MACE-MPA-0 (machine-learned potential) run on Fe2Mn (space group P-3m1), biaxial ε_∥ = +1.5%, (0001) plane finished: volume = 11.4 Å³/atom
LDA run on Co2Mo (space group Fd-3m), uniaxially strained by +1.5% along [001] (remark: doubtful) finished: volume = 11.4 Å³/atom
PET-MAD-S 1.6 (machine-learned potential) run on ordered In0.2Ga0.4Al0.4Sb (space group R3m), biaxial ε_∥ = +1%, (0001) plane finished: volume = 30.8 Å³/atom
SevenNet-l3i5 (machine-learned potential) run on SnAuPt2 (space group Fm-3m) finished: volume = 17.7 Å³/atom
PET-MAD-S 1.6 (machine-learned potential) run on ordered Ga0.5Al0.5P (space group R3m), biaxial ε_∥ = -0.75%, (11-20) plane finished: volume = 20.2 Å³/atom
MACE-MPA-0 (machine-learned potential) run on BiSb (space group R3m), +3% uniaxial strain along [0001] (remark: doubtful: it relaxed to a cell whose proportions differ from the given one's by over 8%) finished: volume = 35.2 Å³/atom
GGA-PBE run on ordered Ni2Si0.5Ge0.5O4 (space group F-43m), biaxial ε_∥ = -1.5%, (001) plane finished: volume = 9.8 Å³/atom
EAM (force field) run on WTiAl10 (space group P312), -1% uniaxial strain along [0001] finished: volume = 16.9 Å³/atom
GGA-PBE run on Cd2AuPtGe2 (space group R-3m) finished: volume = 21.4 Å³/atom
PET-OMat-S+D3(BJ) (machine-learned potential) run on Zn2SSe (space group R3m) finished: volume = 21.0 Å³/atom
GGA-PBEsol run on calcite-type iron carbonate finished: volume = 9.3 Å³/atom [experiment: volume = 9.75 Å³/atom (diffraction)]
GGA-PBE run on B2 FeTi, biaxial ε_∥ = +3.6%, (001) plane finished: volume = 13.7 Å³/atom [experiment: unstrained FeTi (Pm-3m): volume = 13.18 Å³/atom (diffraction)]
GGA-PBEsol run on BAlAsBi (space group R3m) finished: volume = 21.8 Å³/atom
Stillinger-Weber (force field) run on Cd3S2Se (space group P3m1), biaxial ε_∥ = +0.75%, (0001) plane finished: volume = 26.0 Å³/atom
GFN1-xTB (tight binding) run on ordered Sn0.25Si0.25Ge0.5 (space group P-4m2), uniaxially strained by +1.2% along [001] finished: volume = 25.5 Å³/atom
r²SCAN run on Ge3C (space group P2/m), +2.4% biaxial strain in the (001) plane finished: volume = 18.1 Å³/atom
PET-OMAD-S (machine-learned potential) run on GaAl4InN6 (space group P3m1), biaxial ε_∥ = +2%, (10-10) plane finished: volume = 11.7 Å³/atom
GGA-PBE run on Ga2LuAlO6 (space group R3), +2% uniaxial strain along [0001] finished: volume = 10.7 Å³/atom
SevenNet-0 (machine-learned potential) run on Zr2NS (space group P4/mmm) finished: volume = 14.9 Å³/atom
PET-OMAD-S (machine-learned potential) run on NbZrC2 (space group R-3m) finished: volume = 11.8 Å³/atom
GGA-PBE run on ordered LiTa0.5Nb0.5O3 (space group Amm2), biaxial ε_∥ = +4.5%, (100) plane finished: volume = 15.4 Å³/atom
MACE-MPA-0 (machine-learned potential) run on ordered Ge0.7Si0.3 (space group R3m) finished: volume = 22.4 Å³/atom
GGA-PBEsol run on lanthanum lutetium oxide (LaLuO3) (space group P3m1), uniaxially strained by -0.75% along [11-20] finished: volume = 14.1 Å³/atom
PET-OMat-S (machine-learned potential) run on Zn2KBO3Cl2 (space group R32), biaxial ε_∥ = -1.6%, (0001) plane finished: volume = 21.4 Å³/atom